Simulation summary

[HSE06+D3(BJ)] C30H32N2O2 (P-1), at 4 GPa (remark: doubtful: the cell isn't fully relaxed): theoretical electronic band gap = 1.33 eV
[N12-SX] platinum telluride Pt3Te2 (#155): near-Fermi-level density of states (DOS, window half-width ≈ 0.2 eV) = 0.251 states/eV per atom
[PBEsol] cesium lutetium zinc fluoride CsLuZnF6 (#149): formation energy from the elements = -3.16 eV atom⁻¹
[PBEsol] zircon-type ZrSiO4, +1% biaxial strain in the (110) plane: volume = 11.0 A^3/atom [experimental value: unstrained ZrSiO4 (I41/amd): volume 10.90 Å³/atom (diffraction)]
[r2SCAN] vanadium manganese carbide V2Mn2C3 (#12): formation energy from the elements = -0.37 eV atom⁻¹
[r2SCAN+D3(BJ)] copper lanthanum arsenide Cu3LaAs2 (#164): volume = 17.1 A^3/atom
[HSE06+D3(BJ)] magnesium vanadium iodide MgVI4 (#10): maximum local spin moment = 2.680 μB
[LDA] InGa2BP4 (P-4m2): theoretical electronic band gap = 0.37 eV